DFT results

Compound, Space group, System, Method, Volume [Å^3/atom], experiment
TaP (tantalum phosphide), "P-62m, no. 189", -, r²SCAN+SOC, 18, -
TaVN2 (tantalum vanadium nitride), "P3m1, no. 156", external pressure of 3 GPa, PBE, 12, -
TiMoN2 (titanium molybdenum nitride), "P-6, no. 174", -0.5% [1-100] uniaxial strain, PBEsol, 10, -
Na3SbS4, "I-43m, no. 217", external pressure of 1 GPa, PET-MAD-S 1.6 (machine-learned potential), 22, Na3SbS4 (P-421c) at ambient pressure: volume = 23.39 Å³/atom (diffraction)
GaAl3N4 (gallium aluminum nitride), "P3m1, no. 156", -0.8% [0001] uniaxial strain, PBEsol, 11, -
Y3BAs4, "P3m1, no. 156", external pressure of 8 GPa, LDA, 24, -
In2B3As5, "Fmm2, no. 42", external pressure of 0.5 GPa, LDA, 18, -
AlB2 (aluminum boride), "P6/mmm, no. 191", (0001) plane strained biaxially by -4.5%, r²SCAN, 8, -
RuS2 (ruthenium sulfide), "Pnnm, no. 58", -, PBE, 16, RuS2 (Pa-3): volume = 14.72 Å³/atom (diffraction)
SnCdO2 (tin cadmium oxide), "P4mm, no. 99", -, vdW-DF, 20, -
ScTaO4 (scandium tantalum oxide), "P-4m2, no. 115", -, MACE-MPA-0 (machine-learned potential), 11, -
CdZnO2 (cadmium zinc oxide), "R3m, no. 160", (10-10) plane strained biaxially by +3%, r²SCAN, 14, -